Crystal & Symmetry & Theory & Remark & Mean atomic volume [Å³ per atom] & measured \\
\hline
CdI2-type MgI₂ & - & B3LYP & it relaxed far from the starting structure & 59.1 & volume = 34.18 Å³/atom (150 K, diffraction) \\
TeCl₄ & C2/c & MS2 & - & 33.8 & volume = 30.23 Å³/atom (diffraction) \\
MgB₄ & Pnma & r2SCAN meta-GGA & - & 8.9 & volume = 9.04 Å³/atom (diffraction) \\
K3SmAs2S8 & C2/c & r²SCAN+D4 & - & 27.4 & volume = 27.49 Å³/atom (220 K, diffraction) \\
TlBiS₂ & R3̄m & HSE06+D3 & - & 25.8 & volume = 26.59 Å³/atom (295 K, diffraction) \\
LaB₄ & P4/mbm & DFT (PBEsol) & - & 10.9 & volume = 11.21 Å³/atom (diffraction) \\
Cs₃Sb₂Br₉ & P3̄m1 & DFT (PBE) & - & 40.9 & volume = 37.80 Å³/atom (diffraction) \\
xenotime ErPO₄ & - & PBE+D3 & - & 11.8 & volume = 11.73 Å³/atom (diffraction) \\
Ni₂Mo₃O₈ & P6₃mc & rVV10 & - & 11.2 & - \\
scheelite-type PbWO4 & I41/a & r²SCANh & - & 15.0 & volume = 14.91 Å³/atom (diffraction) \\
defect chalcopyrite HgIn₂Te₄ & - & vdW-DF3-opt2 & - & 35.2 & volume = 33.81 Å³/atom (diffraction) \\
rutile CrO2 & P42/mnm & optB86b-vdW & - & 9.4 & volume = 9.50 Å³/atom (diffraction) \\